At the DFT-r2SCAN level, CaY2Al2 (Cmmm) shows a maximum zone-center phonon frequency without the nonanalytic correction of 334 cm^-1, a lowest optical phonon frequency of 108 cm^-1 and a vibrational frequency of calcium moving in phase with its own copies of 128 cm^-1. According to r²SCAN+D4, rhombohedral HgBr<sub>2</sub> (R-3m) has a minimum VB1–VB2 splitting over states near the VBM of 0.00 eV, a minimum eigenvalue of the hole effective-mass tensor of 1.12 m₀, a largest principal effective mass of holes of 1.87 m₀, a splitting between the top two valence bands at the VBM of 0.00 eV and an electron effective mass averaged in the layer plane of 0.30 m₀. At the rev-vdW-DF2 level, ScKrF3 (Pm-3m) shows a theoretical energy gap of 4.17 eV. At the DFT-r2SCAN level, orthorhombic Lu<sub>2</sub>CaO<sub>4</sub> (Pnma) shows a total magnetic moment per atom of 0.00 μB/atom. At the DFT-r2SCAN level, ZnHfF6 (P42/m) shows a high-frequency dielectric constant of 2.62, a lowest optical phonon frequency at Γ of 72 cm^-1 and a top of the phonon spectrum at Γ with the LO–TO correction applied of 626 cm^-1. According to DFT-PBEsol, HfNb3Ga2C2 (P3m1) has a phonon-limited (1/ρ)(dρ/dT) at room temperature of 0.39 % per K. According to r²SCAN+rVV10, averaged at 300 K, rhombohedral TaInO<sub>3</sub> (R-3) has a ⟨m<sub>h</sub>*⟩ of 0.42 m₀. According to r²SCAN+rVV10, Cs2AgSbBr6 double perovskite (Fm-3m) has an electron band mass of 0.28 m₀. According to DFT-r2SCAN, monoclinic BiKO<sub>2</sub> (C2/c) has a high-frequency dielectric constant of 3.95, a lowest optical phonon frequency of 66 cm^-1, a top of the phonon spectrum at Γ with the LO–TO correction applied of 590 cm^-1 and a vibrational frequency of potassium moving in phase with its own copies of 140 cm^-1. According to PBEsol, from the optical spectrum, YMg5Pt (P4/mmm) (wavelength: 633, thickness: 10) has a Drude plasma frequency of 4.42 eV. At the DFT-r2SCAN level, orthorhombic Be<sub>2</sub>Cu<sub>2</sub>PdCa (Cmmm) shows a formation energy per atom of -0.28 eV per atom. At the DFT-r2SCAN level, cubic LaO<sub>2</sub>H (P2<sub>1</sub>3) shows a bulk elastic modulus of 96 GPa. At the DFT-PBEsol level, orthorhombic In<sub>2</sub>Zr (Cmmm) shows an intrinsic resistivity at 300 K of 21.2 μΩ cm. At the r²SCAN+rVV10 level, hexagonal Mo<sub>3</sub>BaTe<sub>3</sub> (P6<sub>3</sub>/m) shows a ρ of 7.39 g cm⁻³, an energy relative to competing phases of 52 meV per atom and a cohesion energy of 4.69 eV per atom. At the DFT-r2SCAN level, orthorhombic HfBaSeS<sub>2</sub> (Pnma) shows a ρ of 5.93 g cm⁻³, an energy relative to competing phases of 29 meV per atom and a cohesion energy of 5.42 eV per atom. At the DFT-PBEsol level, BaPdBi (P-6m2) shows an intrinsic resistivity at 300 K of 59.1 μΩ cm. According to DFT-r2SCAN, Na2PtTe2 (Cmc21) (gap: own, wavelength: 2000, thickness: 500) has a theoretical absorption onset relative to the band gap of 0.57 eV, a theoretical Kane parameter E<sub>p</sub> for the transition across the lowest direct bandgap of 0.47 eV, a spread in the absorption edge across light polarizations of 0.06 eV, an optical absorption coefficient α at 2000 nm of 0.00 per μm and a theoretical maximum solar cell efficiency for a film 500 nm thick of 16.7 %. At the DFT-r2SCAN level, TiB (Pnma) shows a formation energy per atom of -0.89 eV per atom. Experimentally, it has a formation enthalpy of -160.25 kJ/mol (298 K). According to r²SCAN+rVV10, trigonal In<sub>2</sub>HgSe<sub>2</sub> (P-3m1) has a formation energy per atom of -0.48 eV per atom. At the DFT-r2SCAN level, rhombohedral Zn<sub>4</sub>La<sub>3</sub>I (R-3m) shows a ρ of 6.28 g cm⁻³ and a cohesion energy of 2.99 eV per atom. According to r²SCAN+rVV10, TlSc(SO4)2 (P-3m1) has a total magnetic moment per atom of 0.00 μB/atom. At the DD-r²SCANH with spin-orbit coupling level, Sr2GaN2I (R-3m) shows an offset of the lowest direct gap above the band gap computed with DD-r²SCANH of 0.38 eV. According to G0W0 with spin-orbit coupling, r-BN has a theoretical energy gap of 6.43 eV. Experiment gives BN (R3m) an optical gap of 5.95 eV (3-layer polytype, 8 K, micro-photoluminescence). According to DD-r²SCANH with spin-orbit coupling, tetragonal TiGa<sub>2</sub>ZnN<sub>4</sub> (I-42m) has a theoretical energy gap of 4.26 eV. According to DFT-PBEsol, tetragonal In<sub>5</sub>CoLa (P4/mmm) has a resistivity of a square wire of width 8 nm at room temperature of 27.4 μΩ cm. At the r²SCAN+rVV10 level, NHF6 (I-42m) shows a V/N of 12.9 Å^3/atom. At the DFT-r2SCAN level, Rh2ZrGa (Fm-3m) shows a formation energy per atom of -0.91 eV per atom. According to DFT-r2SCAN, Cu3TaTeSe3 (R3m) has a largest principal effective mass of holes of 0.774 m₀ and a splitting between the top two valence bands at the VBM of 0.00 eV. According to Boltzmann equation in PET-MAD, on a structure that the potential relaxed and DFT didn't, Li2BeSiO4 (I-42m) (temperature: 300) has a MLIP-BTE ⟨κ<sub>lat</sub>⟩ at room temperature of 52.93 W/m-K, a largest principal value of the lattice thermal conductivity tensor at room temperature (machine learning interatomic potential, phonon BTE) of 66.23 W/m-K, a LTC in the most thermally resistive direction at room temperature from the phonon Boltzmann equation with MLIP force constants of 26.33 W/m-K, a max-to-min anisotropy ratio of the phonon thermal conductivity at room temperature from BTE calculations with a machine-learned force field of 2.52, an isotopically pure mean κ<sub>L</sub> at room temperature (MLIP, BTE) of 55.14 W/m-K and a mode-averaged relative phonon linewidth ⟨Γ/ω⟩ (MLFF + BTE, 300 K) of 0.5 %. According to DFT-r2SCAN, trigonal Ga<sub>21</sub>Cu<sub>8</sub>Ag<sub>9</sub>O<sub>36</sub> (P-3m1) has a formation energy per atom of -1.52 eV per atom. At the vdW-DF3-opt2 level, hexagonal MoNbS<sub>4</sub> (P-6m2) shows a V/N of 18.4 Å^3/atom. According to r²SCAN+rVV10, rhombohedral LaCsSe<sub>2</sub> (R-3m) (element: La) has a main component V<sub>zz</sub> of the lanthanum EFG tensor of 4.62 10²¹ V/m², a η<sub>Q</sub>(La) of 0.00, a lanthanum-139 nuclear quadrupole coupling constant of 23.02 MHz and a frequency of the ¹³⁹La ±5/2 ↔ ±7/2 NQR transition of 4.93 MHz.